First-principles data

| Crystal | Space group | Case | Theory | Result | measured |
|---|---|---|---|---|---|
| NiGaV3Se8 | No. 160 | - | r2SCAN | volume 20.8 A^3/atom | - |
| SrPa2O6 | Cmmm | - | r2SCAN | electronic dielectric permittivity εel (r2SCAN meta-GGA) 5.21 | - |
| Lu2Ti2O5Se2 | No. 65 | - | r2SCAN | theoretical density 6.01 g cm⁻³; E_compound − E_competing phases 16 meV per atom; energy of cohesion 6.41 eV per atom | - |
| hafnium tungstate (HfW2O8) | No. 164 | - | HSE06 | total magnetic moment per atom 0.00 μB/atom | - |
| K3Fe4S6 | No. 42 | - | r2SCAN | theoretical density 3.00 g cm⁻³; E_compound − E_competing phases 40 meV per atom; energy of cohesion 3.93 eV per atom | - |
| vaterite-type YBO3 | C2/c | - | r²SCAN0 | volume 10.7 A^3/atom | YBO3 (Cmcm): volume = 10.89 Å³/atom (diffraction) |
| VRh | No. 123 | - | PBE | total magnetic moment per atom 0.00 μB/atom | - |
| MoPt5Si | No. 123 | - | r2SCAN | theoretical density 16.93 g cm⁻³; E_compound − E_competing phases 65 meV per atom; energy of cohesion 5.98 eV per atom; electronic DOS g(EF) 0.56 per eV per atom | - |
| Na2CdSe2 | No. 62 | - | r²SCAN+rVV10 | volume 24.2 A^3/atom | - |
| niobium(V) oxide (Nb2O5) | No. 35 | - | HSE06 | theoretical smallest direct gap 4.34 eV | Nb2O5 (orthorhombic T-phase, Pbam): band gap = 3.42 eV (powder, UV-vis spectroscopy) |
| BaAu2Si2 | No. 139 | - | r2SCAN | ΔHf -0.47 eV per atom | - |
| Ti7Pt2B10 | No. 65 | - | PBE | ΔHf -1.00 eV per atom | - |
| WOCl3 | Immm | - | HSE06 | theoretical electronic band gap 1.16 eV | - |
| In3NbTe4 | I-43m | - | r2SCAN | volume 35.4 A^3/atom | - |
| H2SiO2 | No. 212 | - | G0W0 with the Bethe-Salpeter equation (from r²SCAN) | theoretical optical energy gap from BSE on top of G0W0 9.51 eV; lowest direct excitonic transition energy from G₀W₀ and the Bethe–Salpeter equation 9.51 eV; theoretical binding energy of the exciton associated with the optical gap 1.49 eV | - |
| CsAuTe | P63/mmc | - | HSE06 | theoretical smallest direct gap 0.08 eV | - |
| Ni2SnS4 | No. 65 | - | LAK | theoretical difference between the direct and fundamental band gaps (LAK) 0.58 eV | - |
| BaHgSe2 | No. 38 | - | HSE06 | theoretical electronic band gap 1.96 eV | BaHgSe2 (Pmc21): band gap = 1.56 eV (optical diffuse reflectance spectroscopy) |
| Rh2PtAl2 | No. 123 | - | r2SCAN | theoretical density 11.00 g cm⁻³; E_compound − E_competing phases 68 meV per atom; energy of cohesion 5.65 eV per atom; electronic DOS g(EF) 0.61 per eV per atom | - |
| L12 VCo3 | - | - | r2SCAN | theoretical density 8.73 g cm⁻³; E_compound − E_competing phases 42 meV per atom; energy of cohesion 4.75 eV per atom; electronic DOS g(EF) 0.66 per eV per atom | - |
| Sr2TaMoO6 | C2/m | - | HSE06 | theoretical smallest direct gap 2.10 eV | - |
| Mn3Rh | No. 139 | - | r2SCAN | volume 14.1 A^3/atom | - |
| La2AcAu3Sb4 | No. 122 | - | r²SCAN+rVV10 | theoretical density 9.79 g cm⁻³; E_compound − E_competing phases 5 meV per atom; energy of cohesion 4.57 eV per atom | - |
| ZnFe5O8 | F-43m | - | r²SCAN+U | theoretical smallest direct gap 1.71 eV | - |
| MgAl2B6 | P6/mmm | no spin | PBE | rigidity modulus 128 GPa; E 310 GPa | - |
| Ac2Te2Se | No. 166 | - | r²SCAN+rVV10 | ΔHf -1.84 eV per atom | - |
| Cs3Sc2Cl9 | No. 164 | - | r²SCAN+rVV10 | volume 29.0 A^3/atom | Cs3Sc2Cl9 (R-3c): volume = 30.19 Å³/atom (diffraction) |
| EuTa4C4N | No. 160 | - | r2SCAN | volume 11.9 A^3/atom | - |
| Y5Co2Zn4 | No. 10 | - | r2SCAN | maximum magnetic moment on an individual atom 1.20 Bohr magnetons; saturation magnetic polarisation Js 0.06 T; unsigned degree of spin polarisation at EF 4 %; magnetic energy difference ΔE = E_other − EFM (lowest-energy other order) 7 meV per magnetic atom | - |
| barium manganese tungstate (Ba2MnWO6) | No. 166 | - | r2SCAN | maximum magnetic moment on an individual atom 4.15 Bohr magnetons; saturation magnetic polarisation Js 0.00 T; magnetic energy difference ΔE = E_other − EFM (lowest-energy other order) -20 meV per magnetic atom | Ba2MnWO6 (Fm-3m): ordered moment = 4.5 μB (for Mn, give or take 0.1, at 2 K, by neutron diffraction, on a powder) |
| Ag2Ba3O6 | No. 139 | - | r2SCAN | maximum magnetic moment on an individual atom 0.47 Bohr magnetons; saturation magnetic polarisation Js 0.00 T; unsigned degree of spin polarisation at EF 0.0 %; magnetic energy difference ΔE = E_other − EFM (lowest-energy other order) -9 meV per magnetic atom | - |
| NiMn2I2 | No. 164 | - | HSE06 | theoretical electronic band gap 0.00 eV | - |